First-principles data

[revPBE+D3] trigonal ZnSnS₃ (P3m1, trigonal), initially P3m1: theoretical smallest direct gap = 0.959 eV
[r2SCAN meta-GGA] trigonal GaAlN₂ (P3m1, trigonal): mean electronic relative permittivity = 4.849, long-wavelength refractive index (mean over directions) = 2.202, birefringence (extraordinary less ordinary index) = 0.032 [observed: Al0.5Ga0.5N (alloy, P63mc): electronic permittivity 4.4 (film, in the basal plane, infrared ellipsometry)]
[DFT (PBEsol)] orthorhombic Cu₁₂Sn₃Sb (Pmm2, orthorhombic), using the Ag₁₂Sn₃Sb cell parameters: theoretical band gap = 0.0 eV
[DFT-LDA] aktashite (Cu₆Hg₃As₄S₁₂), [0001] axis strained uniaxially by -1.5%: theoretical smallest direct gap = 0.346 eV
[r2SCAN meta-GGA] trigonal Al₂PSb (P3m1, trigonal), uniaxial ε_[11-20] = -1.5%, ε⊥ = 0 (remark: without LO-TO splitting): top optical phonon = 421 cm⁻¹
[DFT (PBEsol)] tetragonal LaYAl₂O₆ (I-42m, tetragonal), +2.4% (001) biaxial strain, out-of-plane dimension fixed: energy relative to the unstrained cell = 15.01 meV/atom, mean in-plane stress, positive in tension = 9.421 GPa
[r2SCAN+D3(BJ)-ATM] rhombohedral Sn₃Ge₃As₈ (R-3m, rhombohedral), external pressure of 0.5 GPa: density of states within about 0.4 eV of the Fermi level = 0.496 states/eV per atom
[DFT (PBE)] TiSiO4 (Cmmm), -0.8% biaxial strain in the (010) plane: theoretical band gap = 1.1 eV
[DFT (PBE)] monoclinic BiNbI₈ (C2/m, monoclinic) (remark: doubtful: the gap is so narrow that the bands may be inverted): hole mass (harmonic mean over directions) = 0.595 m_e
[HSE06@PBE] Sn₂PtS₄Se₂, atomically thin sheet: ionization potential = 6.8 eV
[PBE+U] monoclinic Fe₃Ta₄O₁₃ (Cm, monoclinic): energy of formation = -2.7 eV per atom
[HSE06 hybrid DFT] trigonal Zr₅SSe₉ (P3m1, trigonal): theoretical smallest direct gap = 1.529 eV
[PET-MAD-S 1.6 (machine-learned potential)] Si2CGe (Pm), -1.5% biaxial strain in the (001) plane: energy relative to the unstrained cell = 6.251 meV/atom, mean in-plane stress, positive in tension = -4.553 GPa
[DFT-LDA] cubic Li₂AgBi (Fm-3m, cubic): lattice constant a = 6.501 Å, density = 7.995 g/cm³, mean distance to the nearest neighbour = 2.815 Å
[r2SCAN meta-GGA] monoclinic HfTi₂SiO₈ (Pm, monoclinic), [010] axis strained uniaxially by -1.5%: lattice constant a = 4.564 Å, lattice constant b = 2.919 Å, lattice constant c = 9.193 Å, density = 5.835 g/cm³, mean distance to the nearest neighbour = 1.885 Å, shortest distance from Si to its first shell of neighbours = 1.757 Å
[DFT (PBEsol)] trigonal GaAl₂P₃ (P3m1, trigonal), biaxially strained by -2.4% in the (0001) plane: mean electronic relative permittivity = 8.952